Computed values

Compound  Space group  System  Method  Remark  Magnetic moment [Bohr magnetons per atom]  lab value
SnFeF6  R-3  -  PBEsol+SOC  -  0.5  -
RhLi3O4  Cmmm  -2% biaxial strain parallel to (010)  HSE06  -  0.0  -
Mg2Co3Ga  R-3m  +1% biaxial strain in the (0001) plane  LDA (VWN)  -  0.6  -
CoYSi  P4/nmm  -  PBEsol  -  0.0  -
RuCrTiTa  P4mm  -  r2SCAN+rVV10  -  0.2  -
Ni2Mn  Fd-3m  -  WC  not the ground state  1.6  -
Ag4CoFePd6  I4/mmm  -  HSE12  not the ground state  0.6  -
WVZr2  R-3m  -  HSEsol  -  0.0  -
NiGeO3  R3c  -  HLE16  not the ground state  0.4  -
Sr3Mn2O8  R-3m  -  r2SCAN+rVV10  -  0.3  -
WCo2  Fd-3m  on the lattice of TaCo2  MS0  -  1.1  -
TiMnF6  P-1  -  vdW-DF2  -  0.0  -
MnAl  Pm-3m  -  SCAN+rVV10  -  1.7  -
Co3Sr2Ge  R-3m  -  PBEsol  -  0.4  -
FePd  I41/amd  -  LAK  -  1.7  Fe0.5Pd0.5 (alloy, Fm-3m): saturation moment per atom = 1.604 μB
TiW4NbC6  P-6m2  -  r2SCAN  -  0.0  -